At the Tersoff (force field) level, ordered Si$_{0.5}$Ge$_{0.5}$ (#8) shows a volume of 21 Å³/atom.
Measurements on unstrained Fe3RhN (Pm-3m) find a net moment of 1.66 μB/atom (from the saturation magnetisation). At the DFT (LDA) level, antiperovskite Fe$_{3}$RhN (biaxial ε$_{∥}$ = -1%, (001) plane) shows a magnetic moment of 1.6 μB/atom.
Measurements on GaP (zincblende, F-43m) find a band gap of 2.27 eV (300 K, indirect). At the HSEsol level, GaP (P63/mmc) shows a calculated band gap of 0.0 eV.
At the DFT-PBEsol level, Ge3Si5 (Amm2) (-1.6% uniaxial strain along [010]) shows an energy relative to the unstrained cell of 2.564 meV/atom and a uniaxial stress, positive in tension of -2.432 GPa.
At the DFT-PBE level, a two-dimensional crystal of CoC$_{2}$N$_{2}$S$_{2}$ (remark: doubtful: the gap is so narrow that the bands may be crossed or inverted) shows a calculated band gap of 0.0 eV.
According to DFT-PBEsol, TaAg (#129) (cell parameters taken from ZrAg) (remark: without LO-TO splitting) has a highest zone-center phonon of 142 cm-1.
At the r²SCAN+D4 level, Al3NPAs (P3m1) (-2.4% uniaxial strain along [0001]) shows a volume of 17 Å³/atom.
At the DFT-PBE level, δ3-MoN shows a density of states within about 0.4 eV of the Fermi level of 0.398 states/eV per atom.
According to PET-OMat-S (machine-learned potential), SnNbH$_{4}$ (#166) has a shear modulus (Hill average) of 18.31 GPa, a Young's modulus (Hill average) of 51.46 GPa, an elastic constant C11 of 186.0 GPa, an elastic constant C12 of 92.71 GPa, an elastic constant C13 of 35.84 GPa and an elastic constant C33 of 138.4 GPa.
At the SevenNet-l3i5 (machine-learned potential) level, BaAl$_{2}$HfO$_{6}$ (#155) shows a lowest optical phonon at the zone centre (negative if imaginary) of -242.8 cm⁻¹.
At the DFT-PBEsol level, Sc$_{6}$GaN$_{7}$ (#12) shows a mean distance from the Ga site to its 6 nearest neighbours of 2.198 Å.
According to PET-OMat-S (machine-learned potential), Al3GaP4 (P-43m) (+0.75% uniaxial strain along [001]) has an energy relative to the unstrained cell of 0.375 meV/atom and a uniaxial stress, positive in tension of 0.721 GPa.
According to PBE+D4, a two-dimensional crystal of Bi$_{2}$InSbSe$_{6}$ (remark: doubtful) has an electron affinity of 4.9 eV.
According to MACE-MPA-0 (machine-learned potential), Cu2GaAlO4 (P-3m1) has a bulk modulus of 151 GPa.
In the lab, Ta3FeS6 (ordered 2s-NbS2 superstructure, P6322) shows a = 5.739, c = 12.289 Å (X-ray powder diffraction). According to DFT-PBE, Ta$_{3}$FeS$_{6}$ (#182) (nonmagnetic calculation) has a lattice constant a of 5.735 Å, a lattice constant c of 11.64 Å, a density of 7.923 g/cm³ and a mean distance to the nearest neighbour of 2.358 Å.
According to SevenNet-l3i5 (machine-learned potential), RuIrGe (#129) (remark: doubtful: it relaxed to a cell whose proportions differ from the given one's by over 8%) has a formation energy of -0.1 eV/atom.
At the DFT-PBEsol level, C15 RbBi$_{2}$ (biaxial ε$_{∥}$ = -1%, (001) plane) (remark: doubtful: the k-mesh, or the interpolation on it, may be too coarse) shows a density of states within about 0.2 eV of the Fermi level of 0.651 states/eV per atom.
According to DFT-PBEsol, Ni3Cu (Cmmm) has a density of states within about 0.2 eV of the Fermi level of 1.325 states/eV per atom, a mean Fermi velocity of 2.640 10⁵ m/s, a spin polarisation near the Fermi level of -66.69 % and a largest spin moment on one atom of 0.621 μB.
At the PET-MAD-S 1.6 (machine-learned potential) level, In$_{4}$BP$_{3}$Sb$_{2}$ (#160) (remark: without LO-TO splitting) shows a highest zone-center phonon of 563 cm-1.
According to revPBE, MoAs (I41md) has a density of states within about 0.2 eV of the Fermi level of 0.753 states/eV per atom and a mean Fermi velocity of 3.213 10⁵ m/s.
According to DFT-r2SCAN, W$_{2}$MoCrN$_{4}$ (#164) (-0.75% [11$\bar{2}$0] uniaxial strain) (remark: doubtful) has a density of states within about 0.2 eV of the Fermi level of 0.419 states/eV per atom.
At the MACE-MPA-0 (machine-learned potential) level, La$_{4}$P$_{2}$S$_{3}$ (#187) shows a formation energy of -1.6 eV/atom.
At the PET-OMat-S+D3(BJ) (machine-learned potential) level, CsLiH4SO5 (Cm) (-1.5% biaxial strain in the (001) plane) shows an energy relative to the unstrained cell of 0.892 meV/atom and a mean in-plane stress, positive in tension of -0.779 GPa.
According to WC, TiNbMoSi6 (P2) (+2.4% biaxial strain in the (001) plane) has a volume of 14 Å³/atom.
According to LDA+U, LaCoO2S (Pmm2) has a magnetic moment of 0.4 μB/atom.
At the DFT-HSE06 level, WCr$_{3}$O$_{12}$ (#6) shows a calculated smallest direct gap of 2.541 eV.
As measured, AlSb (sphalerite, F-43m) has a formation enthalpy of -0.2697 eV/atom (298 K, extrapolated from 800 K with constant ΔCp, solid-electrolyte emf). According to PET-OMAD-S (machine-learned potential), wurtzite AlSb has a formation energy of -0.1 eV/atom.
According to DFT-PBE, Ho2Mn3Si (Cmcm) has a volume of 17 Å³/atom.
According to DFT-PBE, a two-dimensional crystal of BiSb$_{3}$Se$_{2}$Te$_{4}$ (biaxial in-plane strain ε = -0.5%) has an energy relative to the unstrained cell of 0.434 meV/atom and a mean in-plane stress, positive in tension of -0.414 N/m.
According to PET-OMat-S (machine-learned potential), Ba$_{2}$PCl (#166) (+1.5% [1$\bar{1}$00] uniaxial strain) has a lowest optical phonon at the zone centre (negative if imaginary) of 67.66 cm⁻¹.
At the DFT (LDA) level, rhombohedral KNbO$_{3}$ shows a calculated band gap of 1.7 eV.
At the SevenNet-0 (machine-learned potential) level, LaTiO$_{2}$Se (#123) shows a formation energy of -2.4 eV/atom.